Calculated properties

antiperovskite Ca₃PbO (space group Pm3̄m)
functional: LDA
volume: 21.2 Å³ per atom
measured: volume = 22.77 Å³/atom (diffraction)

ceria (CeO₂), +2% biaxial strain in the (111) plane
functional: PBEsol
volume: 13.3 Å³ per atom
measured: unstrained CeO2 (Fm-3m): volume = 13.19 Å³/atom (295 K, diffraction)

AlTaC2 (space group P3m1), on the lattice of AlVC2
functional: rSCAN
density of states within about 0.2 eV of the Fermi level: 0.108 states/eV per atom

AuAl₂Bi₂ (space group C2/c), -0.5% uniaxial strain along [001]
functional: PBEsol
density of states within about 0.2 eV of the Fermi level: 0.348 states/eV per atom
energy relative to the unstrained cell: 0.091 meV/atom
uniaxial stress, positive in tension: -0.440 GPa

Nb2Co3Ge (space group P63/mmc)
functional: PBE
volume: 13.3 Å³ per atom

pyrite-type PtBi₂
functional: PBE
volume: 26.6 Å³ per atom
measured: volume = 25.08 Å³/atom (diffraction)

Sn₃As₄ (space group P6₃/m)
functional: PET-MAD-S 1.6 (machine-learned potential)
bulk modulus: 36 GPa

TiGe₂ (space group I4/mmm)
functional: PBE
formation energy: -0.25 eV per atom

TiSiC₂ (space group P6₃mc), -1.5% biaxial strain in the (0001) plane
functional: HSE06
calculated smallest direct gap: 1.675 eV

TiSnS₄ (space group Imma), +2% uniaxial strain along [100], other dimensions held
functional: PBE
energy relative to the unstrained cell: 2.190 meV/atom
uniaxial stress, positive in tension: 1.681 GPa

Cs₃Ni₂F₉ (space group P6₃/mmc)
functional: PBE+U
largest spin moment on one atom: 2.290 μB

Ge3Si (space group R-3m), +1% biaxial strain in the (0001) plane
functional: PBE
volume: 23.3 Å³ per atom